{"formula": "gallium telluride", "case": "2D slab, in-plane strain: +0.75%, biaxial", "xc": "DFT (PBE)", "remark": "without LO-TO splitting", "top zone-centre optical mode [1/cm]": 274}
{"formula": "Mg₃Sc₃Tl₂", "sg": "Amm2, no. 38", "xc": "MACE-MPA-0 (machine-learned potential)", "remark": "without LO-TO splitting", "top zone-centre optical mode [1/cm]": 217}
{"formula": "Al₃Ga₄As₇", "sg": "R3m, no. 160", "xc": "PET-MAD-S 1.6 (machine-learned potential)", "remark": "without LO-TO splitting", "top zone-centre optical mode [1/cm]": 382}
{"formula": "rutile tin dioxide", "sg": "P4₂/mnm, no. 136", "case": "(110) plane strained biaxially by +2%", "xc": "SevenNet-0 (machine-learned potential)", "remark": "without LO-TO splitting", "top zone-centre optical mode [1/cm]": 667, "experiment": "unstrained SnO2 (rutile, P42/mnm): highest zone-centre phonon = 776 cm⁻¹ (single crystal, B2g, Raman)"}
{"formula": "InGaS₃", "sg": "P6₃/mmc, no. 194", "xc": "PET-MAD-S 1.6 (machine-learned potential)", "remark": "without LO-TO splitting", "top zone-centre optical mode [1/cm]": 370}
{"formula": "lithium chloride", "sg": "P6₃mc, no. 186", "xc": "MACE-MPA-0+D3(BJ) (machine-learned potential)", "remark": "without LO-TO splitting", "top zone-centre optical mode [1/cm]": 375, "experiment": "LiCl (Fm-3m): highest zone-centre phonon = 201 cm⁻¹ (film, far-infrared transmission)"}
{"formula": "copper aluminum ditelluride", "sg": "P3m1, no. 156", "case": "(0001) plane strained biaxially by -3%", "xc": "DFT (PBEsol)", "remark": "without LO-TO splitting", "top zone-centre optical mode [1/cm]": 369}
{"formula": "In₂TeSe", "sg": "R3m, no. 160", "xc": "PET-OMAD-S+D3(BJ) (machine-learned potential)", "remark": "without LO-TO splitting", "top zone-centre optical mode [1/cm]": 214}
{"formula": "Ge₅Si", "sg": "Imm2, no. 44", "case": "-2% [100] uniaxial strain", "xc": "GFN1-xTB (tight binding)", "remark": "without LO-TO splitting", "top zone-centre optical mode [1/cm]": 324}
{"formula": "titanium disulfide", "sg": "P3̄m1, no. 164", "case": "under biaxial strain of +2.4% in the (0001) plane, other dimensions fixed", "xc": "PBE+D3(BJ)", "remark": "without LO-TO splitting", "top zone-centre optical mode [1/cm]": 359}
{"formula": "LaLuO3", "sg": "P3m1", "case": "+1.5% uniaxial strain along [11-20]", "xc": "DFT (PBEsol)", "remark": "without LO-TO splitting", "top zone-centre optical mode [1/cm]": 528}
{"formula": "InGa₂AsSb₂", "sg": "I4̄m2, no. 119", "xc": "r2SCAN meta-GGA", "remark": "without LO-TO splitting", "top zone-centre optical mode [1/cm]": 239}